Calculated properties

Hf5CoSi4 (P4/mnc) / r²SCAN / largest atomic moment: 1.81 μB / magnetisation: 0.14 T / size of the spin polarisation at Fermi level: 5 % / lead of parallel spins over the best other order: 8 meV per magnetic atom
NiSnO2(OH)2 (Pc) / r2SCAN+rVV10 / net magnetic moment: 0.00 μB per atom
IrBrCl2 (C2/m) / r2SCAN+rVV10 / volume: 23.4 Å³ per atom
BaZn2P2 (Pnma) / r²SCAN / electronic permittivity by r2SCAN: 10.97
Mn4AsCl5 (P31m) / r2SCAN+U / volume: 28.9 Å³ per atom
Co2F7 (P-1) / r2SCAN+U / volume: 11.8 Å³ per atom
PbPtF6 (R-3m) / r²SCAN / theoretical least direct gap: 2.72 eV
Gd4MnFeCl2 (P3m1) / GGA-PBE / net magnetic moment: 0.19 μB per atom
hcp rhenium, spin-paired calculation / r²SCAN / volume: 14.7 Å³ per atom [experiment: Re (P63/mmc): volume = 14.71 Å³/atom (diffraction)]
V3PS3 (P63/m) / r²SCAN / formation energy: -1.11 eV per atom
Na3Mg2MnSe6 (C2/m) / r²SCAN (remark: the magnetic order is undecided) / net magnetic moment: 0.22 μB per atom
Ni6Sb2O11 (P-1) / r2SCAN+U / density: 6.20 g/cm³
LaCoBeSi2 (I-4m2) / r²SCAN / density: 5.41 g/cm³ / cohesive energy: 4.89 eV/atom / states at Fermi level: 0.37 per eV per atom
La2Nd3Ta5O20 (Cmc2_1) / r2SCAN+rVV10 / density: 8.04 g/cm³ / energy above competing phases: 29 meV/atom
MnPtO4 (Fdd2) / r²SCAN / lead of parallel spins over the best other order: -19 meV per magnetic atom
TaIr3 (P6_3/mmc) / GGA-PBE / net magnetic moment: 0.00 μB per atom
KBa2ScS4 (Cmmm) / HSE / theoretical least direct gap: 2.86 eV
Mo2CrB2 (P4/mbm) / GGA-PBEsol / formation energy: -0.50 eV per atom
rhombohedral CrCl3 (R-3), double counting: following, kelvin: 600 / PBEsol+DMFT at 600 K / magnetic ions' share of the states at the poorer edge of the gap by DMFT, taken as 0 if there is no gap or a wide band sets it: 68 % / mean lasting moment of the Cr atoms by DMFT: 3.0 μB
alpha-bismuth monoiodide, gap: HSE06, wavelength: 589, thickness: 500 / an independent-particle absorption spectrum (r2SCAN+D4, shifted to HSE06's gap) / theoretical height of the onset of absorption above the band gap: 0.10 eV / spread of the onset of absorption between polarisations: 0.47 eV / absorption coefficient at 589 nm: 10.44 per μm / limiting solar efficiency of a film 500 nm thick: 28.2 %
Li6AcSb3 (R-3m), start: r²SCAN / G0W0 from r2SCAN / least direct gap by G0W0 from r2SCAN: 1.55 eV / excess of the least direct gap over the band gap by G0W0 from r2SCAN: 0.57 eV
Sc2PdPb (Fm-3m) / GGA-PBE / net magnetic moment: 0.00 μB per atom
AcMnO3 (Imma) / r2SCAN+U / density: 8.70 g/cm³ / energy above competing phases: -68 meV/atom / states at Fermi level: 0.09 per eV per atom
Fe9Co17Si6 (Fm-3m) / r²SCAN / net magnetic moment: 1.65 μB per atom